DFT results

AsSnTe₃ (P2₁/m, no. 11) by optB88-vdW → computed band gap 0.00 eV
C₆H₄N₂Se (P2₁/c, no. 14), at 3 GPa by rVV10 → lowest optical phonon at the zone centre (negative if imaginary) 39.68 cm⁻¹
Mo₃Ti₅ (P4/mmm, no. 123), -2.25% uniaxial strain along [001] by MS-B86bl → volume 16.2 Å³/atom
YSiTe3 (P-31m) by r2SCAN+D3(BJ) → formation energy -0.91 eV/atom
C₁₁H₂₄Cl₆Ga₂Te₂ (P1̄, no. 2) by r2SCAN+D3(BJ) (remark: doubtful: the cell isn't fully relaxed) → volume 12.9 Å³/atom
CuTe₈V₄ (F4̄3m, no. 216) by PBEsol → elastic constant C44 23.22 GPa, largest spin moment on one atom 1.510 μB, Poisson's ratio (Hill average) 0.318, longitudinal speed of sound in a polycrystal 3.631 km/s, transverse speed of sound in a polycrystal 1.877 km/s, elastic Debye temperature 217.6 K
PbRh₆Sn (C2/m, no. 12), Cmmm order by PBEsol → density of states within about 0.4 eV of the Fermi level 1.103 states/eV per atom
AsC₂CuMn₄ (P6̄m2, no. 187) by HSE06 (remark: doubtful) → lowest optical phonon at the zone centre (negative if imaginary) 56.77 cm⁻¹
kyanite (Al₂O₅Si), +1.5% uniaxial strain along [010] by PBEsol → hole mass (harmonic mean over directions) 2.601 m_e, energy relative to the unstrained cell 1.817 meV/atom, uniaxial stress, positive in tension 4.502 GPa
AlGa₂P₃ (Cm, no. 8), +1% biaxial strain in the (010) plane by r²SCAN → hole mass (harmonic mean over directions) 0.329 m_e, energy relative to the unstrained cell 2.339 meV/atom, mean in-plane stress, positive in tension 1.914 GPa
Al₂LaY (P4/mmm, no. 123) by LDA → density of states within about 0.2 eV of the Fermi level 0.436 states/eV per atom, mean Fermi velocity 4.437 10⁵ m/s
TaFe4Zn (F-43m) by LDA → volume 11.7 Å³/atom
Ni₃Pd₈Pt (P1, no. 1), +0.8% uniaxial strain along [100] by EAM (force field) → volume 14.0 Å³/atom
BiBrPo (P3m1, no. 156), +1% uniaxial strain along [11-20] by HSE06+D3 → lattice constant a 4.349 Å, lattice constant c 6.568 Å, density 7.638 g/cm³, mean distance to the nearest neighbour 3.097 Å, shortest distance from Bi to its first shell of neighbours 3.080 Å, longest distance from Bi to its first shell of neighbours 3.133 Å
Li2GeTe3 (Imm2) by PET-OMat-S (machine-learned potential) → formation energy -0.52 eV/atom
Al₂Co₈MoNb (P3m1, no. 156) by r²SCAN (remark: doubtful) → elastic constant C11 238.6 GPa, elastic constant C12 162.7 GPa, elastic constant C13 130.0 GPa, elastic constant C33 293.3 GPa, elastic constant C44 -17.15 GPa
LaYFe2CSi2 (Cm), -2.4% uniaxial strain along [010] by r²SCAN → density of states within about 0.2 eV of the Fermi level 0.428 states/eV per atom, energy relative to the unstrained cell 5.776 meV/atom, uniaxial stress, positive in tension -4.342 GPa
CrF₆Hf (I4/mmm, no. 139), spins alternating (110) planes by HSEsol (remark: doubtful: it includes the strain energy of another functional's geometry) → energy relative to the ferromagnetic start -4.42 meV per Cr atom
MgZn4STe4 (I-4m2) by SevenNet-l3i5 (machine-learned potential) → bulk modulus 47 GPa
MgMn6Se5Te2 (R3m) by PET-OMat-S (machine-learned potential) → elastic constant C44 10.97 GPa, Poisson's ratio (Hill average) 0.360, longitudinal speed of sound in a polycrystal 3.737 km/s, transverse speed of sound in a polycrystal 1.746 km/s, elastic Debye temperature 193.1 K
Ca₃GeO (Imma, no. 74), +2.25% uniaxial strain along [010], other dimensions held by PBEsol → computed band gap 0.00 eV; vs measured: Ca3GeO (Imma): optical gap = 0.8 eV (from a Tauc plot for a direct gap, at room temperature, by diffuse reflectance, on a pressed powder)
AlMgNO (Pmc2₁, no. 26) by HSE06 → volume 11.1 Å³/atom
CIn₂N₂O₂ (P6₃/mmc, no. 194) by GAM → formation energy -0.57 eV/atom
Na₂PdSe₂ (Cmc2₁, no. 36) by HISS → computed smallest direct gap 2.660 eV
Cu₃Pd₃Sn₂ (Pmmm, no. 47) by r²SCAN → lowest optical phonon at the zone centre (negative if imaginary) 72.48 cm⁻¹
ordered Na₀.₈Li₀.₂I (R3̄m, no. 166) by PBEsol → formation energy -1.40 eV/atom
GaO₄V (I4₁/amd, no. 141) by r²SCAN → hole mass (harmonic mean over directions) 1.884 m_e, median energy of the optical transitions 6.146 eV
TiNiSi-type CoGeMn, +1.12% shear strain between [100] and [001] by r²SCAN → net magnetic moment 1.32 μB/atom; vs measured: unstrained CoGeMn (Pnma): saturation moment per atom = 1.387 μB (polycrystal, 5 K, SQUID magnetometry)
CrWN2 (Cm), -2.25% biaxial strain in the (001) plane by HSE06 → largest spin moment on one atom 3.090 μB
GePt₄Te₅ (R3̄m, no. 166), +1.2% biaxial strain in the (11-20) plane by HSE06 → computed band gap 0.00 eV
ScFe3B2 (P6/mmm) by PET-OMat-S (machine-learned potential) (remark: without LO-TO splitting) → highest zone-center phonon frequency 649 cm-1
C₂H₉N₄O₄P (Cc, no. 9) by r2SCAN+D3(BJ) (remark: doubtful: the cell isn't fully relaxed) → computed band gap 5.48 eV